{"compound": "B₄W", "space_group": "Immm", "method": "MACE-MPA-0 (machine-learned potential)", "average volume per atom [Å³ per atom]": 8.6, "measured": "B4W (P63/mmc): volume = 7.42 Å³/atom (diffraction)"}
{"compound": "MoTe₂", "system": "free-standing 2D crystal, -1.2% in-plane biaxial strain", "method": "hybrid DFT (HSE06)", "ionization potential [eV]": 5.16}